r²SCAN gives LiCa3OsO6 (R-3c) an atomic volume of 12.1 Å³ per atom. In experiments on it, the volume is 12.17 Å³/atom (290 K, diffraction).
r²SCAN predicts that ScInB$_2$O$_6$ (R-3) has an atomic volume of 10.2 Å³ per atom.
r²SCAN+U predicts that SrCoAs2O7 (P21/c) has an atomic volume of 13.8 Å³ per atom. As measured, it has a volume of 13.77 Å³/atom (297 K, diffraction).
r²SCAN gives MoGdO$_4$F (P2$_1$/c) an atomic volume of 14.5 Å³ per atom.
r²SCAN gives RhMgSr$_2$O$_6$ (I4/m) an atomic volume of 12.1 Å³ per atom.
r²SCAN gives TiHfO$_4$ (I4$_1$md) an atomic volume of 11.5 Å³ per atom.
r²SCAN+U gives MnNa$_2$GeO$_4$ (Pc) an atomic volume of 13.9 Å³ per atom.
r²SCAN+U gives Fe$_4$CoMgO$_8$ (R3m) an atomic volume of 10.6 Å³ per atom.
r²SCAN gives Gd$_2$O$_2$Te (I4/mmm) an atomic volume of 19.8 Å³ per atom. Experimentally, it has a volume of 19.67 Å³/atom (diffraction).
r²SCAN predicts that double perovskite OsLa$_2$NaO$_6$ has an atomic volume of 13.5 Å³ per atom. In experiments on it, the volume is 13.38 Å³/atom (294 K, diffraction).
r²SCAN predicts that double perovskite OsNd$_2$LiO$_6$ has an atomic volume of 12.1 Å³ per atom.
r²SCAN gives UAs (R-3m) an atomic volume of 25.7 Å³ per atom. In experiments on UAs (Fm-3m), the volume is 23.96 Å³/atom (diffraction).